With PBE, we obtain for wolframite-type InTaO<sub>4</sub> an atomic volume of 12 A^3/atom. When InTaO4 (P2/c) is measured, the volume is 11.98 Å³/atom (diffraction).
Calculations on ordered Sc<sub>0.5</sub>In<sub>0.5</sub>N [P-3m1] (uniaxial strain ε = +2.4% along [0001]) with PET-MAD-S 1.6 (machine-learned potential) yield an atomic volume of 12 A^3/atom.
With LDA, we obtain for InSb (ε<sub>biax</sub> = +1.5% in the (001) plane) an atomic volume of 34 A^3/atom. When unstrained InSb (F-43m) is measured, the volume is 34.12 Å³/atom (diffraction).
With PET-OMat-S+D3(BJ) (machine-learned potential), we obtain for beta-GaSe [P63/mmc] (+1.6% biaxial strain in the (0001) plane) an atomic volume of 25 A^3/atom. As measured, unstrained GaSe (P63/mmc) has a volume of 24.24 Å³/atom (diffraction).
Calculations on ordered PdGe<sub>0.25</sub>Si<sub>0.75</sub> [Pm] with PET-OMat-S (machine-learned potential) yield an atomic volume of 15 A^3/atom.
Calculations on Heusler LiAg<sub>2</sub>Sn [Fm-3m] with r²SCAN yield an atomic volume of 18 A^3/atom. Experiment gives it a volume of 17.90 Å³/atom (293 K, diffraction).
With PBE, we obtain for Ga<sub>2</sub>AlAs<sub>2</sub>Sb [Cm] an atomic volume of 26 A^3/atom.
Calculations on CaMnN<sub>2</sub> [P6<sub>3</sub>/mmc] (ε<sub>biax</sub> = +1.5% in the (11-20) plane) with PBE yield an atomic volume of 11 A^3/atom.
Calculations on monoclinic Cr<sub>3</sub>Te<sub>4</sub> (ferromagnetically ordered) with PBEsol yield an atomic volume of 23 A^3/atom.
With PBE, we obtain for EuAl<sub>2</sub>Si<sub>2</sub> [P-3m1] (uniaxial strain ε = +1.5% along [0001]) an atomic volume of 22 A^3/atom. As measured, unstrained EuAl2Si2 (P-3m1) has a volume of 21.98 Å³/atom (293 K, diffraction).
With rigid-ion Morse (force field), we obtain for ordered ZrGe<sub>0.5</sub>Si<sub>0.5</sub>O<sub>4</sub> [I-4] (uniaxial strain ε = -0.8% along [100]) an atomic volume of 10 A^3/atom.
With PBE, we obtain for CoAg [R-3m] an atomic volume of 15 A^3/atom.
With PET-MAD-S 1.6 (machine-learned potential), we obtain for MgIrAs2 [R3m] (at 6 GPa) an atomic volume of 22 A^3/atom.
Calculations on ordered SrHf<sub>0.5</sub>Zr<sub>0.5</sub>O<sub>3</sub> [Fm-3m] (under 5 GPa) with PBEsol yield an atomic volume of 14 A^3/atom.
Calculations on CuSbBr<sub>4</sub> [P2/m] (under 2 GPa) with SevenNet-l3i5 (machine-learned potential) yield an atomic volume of 28 A^3/atom.
With PBE+D3(BJ), we obtain for wurtzite CdSe [P63mc] (+1.6% biaxial strain in the (11-20) plane) an atomic volume of 29 A^3/atom. Experimentally, unstrained CdSe (P63mc) has a volume of 28.05 Å³/atom (diffraction).